First-principles data

[PBE+D3(BJ)] high quartz (silica), +2% uniaxial deformation along [0001] (remark: doubtful): hole effective mass (harmonic mean over directions) = 2.535 m_0
[r2SCAN+rVV10] rhenium niobium telluride (ReNbTe4) (P-6m2), at 4 gigapascals: theoretical VBM–CBM gap = 0.00 eV
[LDA] AsSbSTe2, two-dimensional structure, in-plane εxx = εyy = +3.2%: strain-induced change in total energy = 16.04 meV atom⁻¹, average in-plane stress σ2D (+ tensile, − compressive) = 2.748 N/m
[PBEsol] LiHgAs3O6 (R3): low-frequency dielectric constant = 10.3
[GW (G₀W₀@PBE)] zinc metasilicate (C2/m), -2.25% uniaxial deformation along [010]: theoretical minimum direct energy gap = 5.085 eV
[PBEsol] CdPbTe2 (P3m1) (remark: without LO-TO splitting): top zone-centre optical mode = 143 1/cm
[optB88-vdW] SnGeSSe (Pmc2_1), under biaxial strain of +2% in the (001) plane: volume = 26.9 A^3/atom
[r2SCAN] magnesium cadmium zinc oxide (Mg2CdZn3O6) (Cm) (remark: doubtful: two programs disagree under PBEsol): hole effective mass (harmonic mean over directions) = 0.911 m_0
[LDA] BaTiO2S (Pm), -1.6% uniaxial deformation along [010]: volume = 17.1 A^3/atom
[MACE-MPA-0 (machine-learned potential)] BaRuO2S (P4/mmm): formation enthalpy = -1.28 eV/atom
[PBE] CuPt-ordered Ga2PAs, +0.8% uniaxial deformation along [0001]: lowest optical phonon frequency at Γ (imaginary shown as negative) = 70.14 1/cm
[PBEsol] B4 magnesium oxide, +1.6% uniaxial deformation along [11-20]: low-frequency dielectric constant = 6.3; vs experiment: unstrained MgO (phase not stated): static permittivity 9.65 (298 K, 10 kHz to 1 MHz)
[PET-OMat-S (machine-learned potential)] Ti-Mo-Co-Al compound TiMoCoAl (Pmmm), under biaxial strain of +3% in the (010) plane: lowest optical phonon frequency at Γ (imaginary shown as negative) = 108.4 1/cm
[HSE03] TiSn2S4Se2 (P3m1), strained +4.5% in shear between [1-100] and [0001]: theoretical VBM–CBM gap = 0.68 eV
[r2SCAN+rVV10] PbSe (Cmcm): volume = 28.4 A^3/atom; vs experiment: PbSe (Fm-3m): volume 28.71 Å³/atom (diffraction)
[r2SCAN+D3(BJ)] hafnium titanium silicide (HfTi3Si4) (Pmmm): volume = 14.9 A^3/atom
[MACE-MPA-0 (machine-learned potential)] magnesium orthosilicate (P-3m1): lowest optical phonon frequency at Γ (imaginary shown as negative) = 138.2 1/cm
[HSEsol] Bi2AlFeO6 (R3), -1.5% uniaxial strain along [0001] (remark: not the ground state): max. atomic spin moment ms = 4.184 μ_B
[PBE] Ga6Te3Se2S, two-dimensional structure, uniaxial strain εxx = +3%, x ∥ shortest lattice vector (remark: doubtful): EA = 4.58 eV
[r2SCAN] Fe2Co3Ni3 (Pmmm), +4.5% biaxial strain in the (001) plane: DOS within ~0.2 eV of EF = 0.632 states/eV per atom, spin polarisation of the electronic states near the Fermi level = -57.73 %, max. atomic spin moment ms = 3.112 μ_B
[r2SCAN] CdAs2O6 (P-31m), +3% biaxial strain in the (0001) plane, other dimensions held: theoretical VBM–CBM gap = 2.14 eV
[Tersoff (force field)] SiGe (Amm2), under biaxial strain of -1.2% in the (100) plane: volume = 20.9 A^3/atom
[PBEsol] Zr-Au-In compound Zr2Au2In (P4/mbm), in the unit cell of Zr2Ni2In: average nearest-neighbor distance ⟨dNN⟩ = 2.631 Å, average of the 9 shortest interatomic distances from the Au site = 2.697 Å
[PBE] scandium gallium aluminum oxide (ScGaAl2O6) (R3), biaxially strained by +4.5% in the (0001) plane, cell otherwise fixed: strain-induced change in total energy = 56.96 meV atom⁻¹, average in-plane stress (tensile positive) = 19.03 GPa